DFT results

Experimentally, unstrained GaAs (cubic, F-43m) has a density of 5.31 g/cm³ (298 K). Experimentally, unstrained GaAs (zincblende, F-43m) has a = 5.653 Å (table headed low temperature).
Q: What does DFT (PBE) give for zinc-blende GaAs in F-43m (-1.5% [111] uniaxial strain)?
A: The cell parameter a is 5.730 Å, the theoretical density is 5.109 g/cm^3, the mean nearest-neighbour distance is 2.467 Å, the shortest bond length from As to its first coordination sphere is 2.467 Å, the longest As–X distance (X = first-shell neighbor) is 2.486 Å and the mean lateral strain ε$_{lat}$ is 0.288 %.

Q: What does DFT (PBEsol) give for TiVCN in P4/mmm (-2% [001] uniaxial strain)?
A: The mean lateral strain ε$_{lat}$ is 0.410 %.

Q: What does DFT (PBEsol) give for ZnInGaO4 in R3m?
A: The minimum optical phonon frequency ω$_{min}$ at the Γ point (imaginary modes negative) is 86.71 1/cm.

Task: estimate the rev-vdW-DF2 result for TaNbC$_2$ (tantalum niobium carbide) in Pmm2.
Answer: density of states within about 0.4 eV of the Fermi energy 0.755 states/eV per atom

Task: estimate the revPBE result for Al$_4$P$_3$As in Cm (-2.4% [010] uniaxial strain).
Answer: calculated E$_{gap}$ 1.28 eV

Task: estimate the MACE-MPA-0 (machine-learned potential) result for Sn$_2$Ge$_3$SiN$_8$ in C2/m (+0.8% [100] uniaxial strain).
Answer: strain-induced change in total energy 0.656 meV/atom and uniaxial tensile stress (negative in compression) 2.382 GPa

Task: estimate the DFT (PBE) result for Sn$_2$ZrTiO$_6$ (tin zirconium titanium oxide) in Amm2 ((001) biaxial strain, ε = -0.75%).
Answer: V/N 14.1 Å³ per atom

Task: estimate the hybrid DFT (HSE06) result for RbLiTa$_2$O$_6$ (rubidium lithium tantalum oxide) in R32 (fixed KLiTa$_2$O$_6$ cell).
Answer: calculated E$_{gap}$ 3.84 eV

In the lab, unstrained Cs2AgSbCl6 (Fm-3m) shows a volume of 30.32 Å³/atom (213 K, diffraction).
Q: What does PET-OMat-S (machine-learned potential) give for Cs2AgSbCl6 double perovskite in Fm-3m (-1.5% biaxial strain in the (001) plane)?
A: The V/N is 31.5 Å³ per atom.

Task: estimate the HSEsol result for tetragonal PbTiO3 in P4mm.
Answer: calculated direct band gap 3.539 eV

Task: estimate the PBE+D3(BJ) result for AuScBr$_4$ (gold scandium bromide) in C2/m.
Answer: minimum optical phonon frequency ω$_{min}$ at the Γ point (imaginary modes negative) -38.43 1/cm

Task: estimate the PBE+D3(BJ) result for W$_2$MoReS$_8$ (tungsten molybdenum rhenium sulfide) in P-6m2 (strained +4.5% in shear between [1-100] and [0001]).
Answer: net magnetization 0.03 μB/atom

Q: What does AM05 give for SiGe in Cm?
A: The E$_{form}$ is 0.02 eV/atom.

Task: estimate the HSE03 result for HgZn$_2$S$_2$Se in P3m1.
Answer: calculated E$_{gap}$ 0.86 eV

Task: estimate the MACE-MPA-0 (machine-learned potential) result for KYMo2O6 in P-6m2.
Answer: V/N 13.6 Å³ per atom

Task: estimate the DFT (r2SCAN) result for the Ba-In-Al-Pb compound Ba$_{10}$InAl$_{10}$Pb in Pmm2.
Answer: E$_{form}$ -0.40 eV/atom

Task: estimate the DFT (PBE) result for IrPtSi$_2$ (iridium platinum silicide) in P2$_1$/m (-3.6% biaxial strain parallel to (001), zero out-of-plane strain).
Answer: density of states within about 0.2 eV of the Fermi energy 0.125 states/eV per atom, strain-induced change in total energy 63.77 meV/atom and average in-plane stress (tensile positive) -20.77 GPa

Q: What does PBE+U give for Li$_3$V$_4$FeO$_{12}$ (lithium vanadium iron oxide) in C2?
A: The largest on-site spin moment is 4.290 Bohr magnetons.

Task: estimate the DFT (PBEsol) result for the Co-Al compound CoAl in P-6m2.
Answer: net magnetization 0.31 μB/atom

Task: estimate the DFT (PBEsol) result for CuLaOSe in P4/nmm (-2.4% biaxial strain parallel to (001), zero out-of-plane strain).
Answer: strain-induced change in total energy 15.70 meV/atom and average in-plane stress (tensile positive) -6.188 GPa

When unstrained GaN (P63mc) is measured, the volume is 11.52 Å³/atom (diffraction).
Q: What does DFT (PBE) give for cubic GaN ((001) biaxial strain, ε = +0.75%)?
A: The V/N is 11.8 Å³ per atom.

Q: What does DFT (PBEsol) give for SnSi$_{11}$ (tin silicide) in Cm ((001) biaxial strain, ε = +3%)?
A: The longest Sn–X distance (X = first-shell neighbor) is 2.587 Å and the strain component in the direction normal to (001) is -2.353 %.

Task: estimate the SevenNet-l3i5 (machine-learned potential) result for PtCo$_2$Si$_6$ (platinum cobalt silicide) in Immm.
Answer: E$_{form}$ -0.48 eV/atom

Q: What does PBEsol+SOC give for ZrHgNSb in P3m1 (remark: doubtful)?
A: The density of states within about 0.2 eV of the Fermi energy is 0.197 states/eV per atom.

Q: What does AM05 give for t-HfO$_2$ (strained +3% in shear between [100] and [001])?
A: The strain-induced change in total energy is 0.707 meV/atom and the σ$_{shear}$ is 0.674 GPa.

Task: estimate the HSE06@PBE result for HfZrS$_4$ (hafnium zirconium sulfide) in P2$_1$/m.
Answer: calculated E$_{gap}$ 1.90 eV

Q: What does DFT (r2SCAN) give for Ti3TaNb4Ru8 in P4mm (at 8 GPa)?
A: The density of states within about 0.4 eV of the Fermi energy is 0.703 states/eV per atom.

Experiment gives HfSiO4 (I41/amd) a volume of 10.73 Å³/atom (diffraction).
Q: What does PBEsol+U give for HfSiO$_4$ in F-43m?
A: The V/N is 22.8 Å³ per atom.

Task: estimate the DFT (PBEsol) result for PbBi$_2$SnO$_6$ (lead bismuth tin oxide) in P4/mmm (external pressure of 1.5 GPa).
Answer: V/N 15.8 Å³ per atom

Q: What does PET-MAD-S 1.6 (machine-learned potential) give for Pb$_3$MgSe$_4$ (lead magnesium selenide) in R-3m?
A: The V/N is 27.2 Å³ per atom.

Q: What does PET-OMat-S (machine-learned potential) give for ScInNP in P3m1?
A: The V/N is 19.8 Å³ per atom.

Q: What does DFT (PBE) give for Bi4PO4Cl in C2/m?
A: The cell parameter a is 12.61 Å, the b-axis length is 3.885 Å, the c is 8.140 Å, the theoretical density is 8.227 g/cm^3, the mean nearest-neighbour distance is 2.405 Å and the β (conventional cell) is 101.9 degrees.